{"formula": "SrTeO4", "sg": "#88", "case": "neutral oxygen interstitial (O_i), 24-atom supercell, referenced to the pure elements", "xc": "DFT-r2SCAN", "defect formation enthalpy ΔHf [eV]": 1.68}
{"formula": "Li2AgTlCl6", "sg": "R3", "case": "Al substituting for Tl, 1 in 4", "xc": "DFT-HSE06", "calculated largest spacing between adjacent energy levels near the Fermi level [eV]": 2.682, "calculated gap between the highest occupied and lowest unoccupied levels [eV]": 2.682}
{"formula": "TiWB2", "sg": "#38", "xc": "WC", "N(E) within ~0.2 eV of EF [states/eV per atom]": 0.206, "average vF [10⁵ m/s]": 4.806}
{"formula": "Y2Au3Zn4Al", "sg": "#21", "case": "mercury incorporated on the gold sublattice (Hg_Au) (8-fold site), 1/9 substitution", "xc": "SG4", "N(E) within ~0.4 eV of EF [states/eV per atom]": 0.465}
{"formula": "Ba2MgH6(1 1 1)", "sg": "#225", "case": "18.4 Å thick", "xc": "DFT-HSE06", "electron affinity [eV]": 0.78}
{"formula": "La3GeS2(11-20)", "sg": "#164", "case": "6.4 Å thick", "xc": "SOGGA", "work function φ [eV]": 2.93}
{"formula": "K2BaCd2Te4", "sg": "#12", "xc": "DFT-PBEsol", "ΔEf [eV atom⁻¹]": -0.94}
{"formula": "Pb4CdS5(0 0 1)", "sg": "#87", "case": "8.8 Å thick", "xc": "HISS", "electron affinity [eV]": 3.14}
{"formula": "BiSeI", "sg": "#11", "xc": "r²SCAN+D3(BJ)", "ΔEf [eV atom⁻¹]": -0.61, "measured": "BiSeI (Pnma): formation enthalpy -102.4 kJ/mol (powder, 298 K, EMF with an ionic-liquid electrolyte)"}
{"formula": "Y3CuZn2", "sg": "P4/mmm", "case": "(101) surface, 9.9 Å film", "xc": "SG4", "N(E) within ~0.2 eV of EF [states/eV per atom]": 1.007}
{"formula": "Nb2VC2", "sg": "C2/m", "case": "(001) surface, 22.1 Å film", "xc": "DFT-PBEsol", "calculated bandgap energy [eV]": 0.00}
{"formula": "ScVFe2(1 1 0)", "sg": "#123", "case": "4.1 Å thick", "xc": "DFT-r2SCAN", "remark": "doubtful", "calculated bandgap energy [eV]": 0.00}
{"formula": "GaAl2As2Sb", "sg": "Imm2", "xc": "DFT-PBEsol", "remark": "without LO-TO splitting", "highest Γ-point phonon frequency [1/cm]": 347}
{"formula": "KB2TaO6", "sg": "#31", "xc": "DFT-r2SCAN", "lattice parameter along the a axis [Å]": 7.430, "length of lattice vector b [Å]": 3.910, "c [Å]": 9.284}
{"formula": "AuCu3Zn4", "sg": "#123", "case": "neutral gold vacancy defect (Vac_Au), 32-atom supercell, referenced to the pure elements", "xc": "DFT-HSE06", "remark": "doubtful: it includes the strain energy of another functional's geometry", "defect formation enthalpy ΔHf [eV]": 0.96}
{"formula": "Ga2Al3PAs4(11-20)", "sg": "#160", "case": "8.0 Å thick", "xc": "SCAN+rVV10", "IP [eV]": 5.53}